Calculated properties

DFT-r2SCAN gives Ni2GeSe3 (Imm2) an average QTAIM charge of Ni of 0.36 e, an average QTAIM charge of Ge of 0.77 e and an average QTAIM charge of Se of -0.49 e.

r2SCAN+rVV10 predicts that C16H28Cl2Pt (P-1) has a volume per atom of 8.2 Å3/atom. In the lab, it shows a volume of 8.94 Å³/atom (293 K, diffraction).

DFT-r2SCAN gives CrZn5 (Cmmm) a Cr 3d orbital occupancy per atom of 5.4, a centre of gravity of the occupied Cr 3d states with respect to the Fermi energy of -2.04 eV, a Zn 3d orbital occupancy per atom of 10 and a centre of gravity of the occupied Zn 3d states with respect to the Fermi energy of -7.81 eV.

DFT-HSE06 gives C3H7ClN6 (C2/m) a computed lowest direct bandgap of 5.39 eV and a computed E_gap with SO coupling of 5.33 eV.